Simulation summary

PET-OMat-S (machine-learned potential) run on orthorhombic YNi3Ga2 intermetallic (space group Cmmm) finished: lowest zone-center optical phonon frequency (negative if imaginary) = 92.00 cm^-1
HSE12s run on ScZrSiGeAs2 (space group Pmm2) finished: calculated VBM–CBM gap = 0.0 eV
LDA run on rhombohedral Ta3NbTe8 (tantalum niobium telluride) (space group R-3m) finished: calculated VBM–CBM gap = 0.0 eV
r2SCAN+D3(BJ)-ATM run on triclinic KSnS3 (potassium tin sulfide) (space group P-1) finished: enthalpy of formation = -0.9 eV/atom
PBEsol run on Cd2SeS (space group Cmmm) (remark: doubtful) finished: average high-frequency dielectric constant = 6.597, long-wavelength index of refraction (isotropic average) = 2.568 [expt.: Cd2SeS (alloy, P63mc): refractive index = 2.35 (film, transmission)]
r2SCAN+rVV10 run on orthorhombic FrNiH (francium nickel hydride) (space group Cmcm) finished: calculated VBM–CBM gap = 0.0 eV
MACE-MPA-0 (machine-learned potential) run on tiemannite (mercuric selenide), -0.5% uniaxial deformation along [111] (remark: without LO-TO splitting) finished: highest phonon wavenumber at q = 0 (without LO–TO splitting) = 105 cm^-1 [expt.: unstrained HgSe (F-43m): highest zone-centre phonon = 133 cm⁻¹ (90 K, Raman scattering)]
r2SCAN run on trigonal SrLaAg2Si2 (strontium lanthanum silver silicide) (space group P-3m1) finished: D_calc = 5.648 g/cm^3, mean nearest-neighbor separation = 2.800 angstrom, a = 4.402 angstrom, c-axis length = 8.732 angstrom, mean Si-site bond distance (CN = 3) = 2.544 angstrom
r2SCAN run on tetragonal Be2CdHgSe4 (beryllium cadmium mercury selenide) (space group I-4) (remark: without LO-TO splitting) finished: highest phonon wavenumber at q = 0 (without LO–TO splitting) = 487 cm^-1
PBEsol run on tetragonal SrMnCoP2 (strontium manganese cobalt phosphide) (space group I-4m2) finished: D_calc = 5.470 g/cm^3, mean nearest-neighbor separation = 2.384 angstrom, a = 3.781 angstrom, c-axis length = 11.19 angstrom, mean Co-site bond distance (CN = 4) = 2.188 angstrom
r2SCAN run on Li3CuCl4 (space group I-42m) (remark: doubtful) finished: directional harmonic mean hole mass ⟨1/mh*⟩⁻¹ = 6.764 mₑ
PBEsol run on tetragonal PbGe3 (lead germanide) (space group I-42d) finished: electronic DOS in a window of about ±0.4 eV centered on the Fermi energy = 0.112 states/eV per atom
PBEsol run on Mg2Cd2Zn2Se5S (space group C2) finished: lowest zone-center optical phonon frequency (negative if imaginary) = 44.35 cm^-1
LDA run on orthorhombic Pb2S3Sn2Te (space group Amm2) (remark: doubtful: the gap is so narrow that the bands may be inverted) finished: electron effective mass m* = 0.31 mₑ
MS-B86bl run on SnGe7C4 (space group P3m1), +1% uniaxial strain along [11-20], other dimensions held finished: electronic DOS in a window of about ±0.4 eV centered on the Fermi energy = 0.144 states/eV per atom
PBEsol run on orthorhombic C3Hf2Mo2N (space group Pmmm) finished: Debye characteristic temperature from elastic data = 593.9 K
HSE06 run on rhombohedral MgAl2TiO6 (magnesium aluminum titanium oxide) (space group R-3) finished: calculated VBM–CBM gap = 5.1 eV
PBEsol run on layered hexagonal MgMoN2, -3% (10-10) biaxial strain finished: volume = 9 Å³ per atom [expt.: unstrained MgMoN2 (P63/mmc): volume = 9.68 Å³/atom (298 K, diffraction)]
r2SCAN run on tetragonal Cl2Cs2I2Mg (space group I4/mmm) finished: a = 5.316 angstrom, c-axis length = 18.55 angstrom, D_calc = 3.895 g/cm^3, mean nearest-neighbor separation = 2.994 angstrom, shortest Cl–X distance (X in the first shell) = 2.658 angstrom, d_max from Cl to its first coordination shell = 2.658 angstrom
r2SCAN run on Ga3B4P7 (space group I-4m2), -3% biaxial strain in the (100) plane, other dimensions held (remark: without LO-TO splitting) finished: highest phonon wavenumber at q = 0 (without LO–TO splitting) = 759 cm^-1
N12 run on rhombohedral Hg4SeTe4Zn (space group R3m) finished: lowest zone-center optical phonon frequency (negative if imaginary) = 17.55 cm^-1
LAK run on tetragonal In2LiS2Sb (space group I-4m2) (remark: doubtful: it includes the strain energy of another functional's geometry) finished: enthalpy of formation = -0.8 eV/atom
rVV10 run on hexagonal molybdenum diselenide (MoSe2) (space group P-6m2) finished: calculated VBM–CBM gap = 1.0 eV [expt.: MoSe2 (P-6m2): optical gap = 1.56 eV (film, 1 layer, micro-photoluminescence peak)]
LDA run on orthorhombic NbVN2 (niobium vanadium nitride) (space group Pmc2_1) finished: electronic DOS in a window of about ±0.2 eV centered on the Fermi energy = 0.176 states/eV per atom
PBEsol run on trigonal Ba2Ni2Pt intermetallic (space group P-3m1) finished: volume = 29 Å³ per atom
LDA run on tetragonal VIr intermetallic (space group I4_1/amd) finished: enthalpy of formation = -0.4 eV/atom
Stillinger-Weber (force field) run on rhombohedral Cd3HgTe4 (cadmium mercury telluride) (space group R3m) finished: volume = 34 Å³ per atom
PBEsol run on Zr2W2C3 (space group Imm2) finished: compression modulus = 260 GPa
PET-OMat-S (machine-learned potential) run on orthorhombic Sc3Ti3In2 intermetallic (space group Amm2) finished: compression modulus = 72 GPa
v2-sregTM run on monoclinic NbNiPt intermetallic (space group C2/c) finished: electronic DOS in a window of about ±0.2 eV centered on the Fermi energy = 0.709 states/eV per atom
HISS run on orthorhombic BrH2I3Tl2 (space group Fmm2), +0.5% (001) biaxial strain finished: calculated VBM–CBM gap = 3.0 eV
HSE06 run on Cs2SnBrI3 (space group Immm) finished: calculated smallest valence-to-conduction band gap at the same k-point = 1.369 eV